At the DFT-PBEsol level, lithium mercury phosphide (LiHgP) (space group #216) shows a volume of 18.6 Å³ per atom.
According to DFT-PBEsol, wurtzite MgTe has a volume of 33.4 Å³ per atom. In the lab, it shows a volume of 33.00 Å³/atom (diffraction).